Calculated properties

compound  space group  case  theory  result  experiment
In2Zn5S8  I-4m2  -1.6% uniaxial strain along [110]  HSE06  computed smallest direct gap 2.686 eV; hole mass (harmonic mean over directions) 0.528 m_e; energy relative to the unstrained cell 0.258 meV/atom; uniaxial stress, positive in tension -0.671 GPa  unstrained In2Zn5S8 (P3m1): band gap 2.88 eV (powder, diffuse reflectance)
Ag3CoSc4  P4/mmm  +2.4% uniaxial strain along [001]  PBEsol  density of states within about 0.2 eV of the Fermi level 0.874 states/eV per atom; spin polarisation near the Fermi level -2.76 %; largest spin moment on one atom 0.625 μB; magnetocrystalline anisotropy (positive for an easy axis) -0.003 meV/atom; magnetocrystalline anisotropy per volume (positive for an easy axis) -0.028 MJ/m³; orbital moment of the most magnetic element 0.037 μB  -
Be2SnGeBi4  I-4  -  MACE-MPA-0 (machine-learned potential)  volume 29.6 Å³ per atom  -
BaCs2F4  I4/mmm  -  HSE06  computed band gap 7.00 eV  -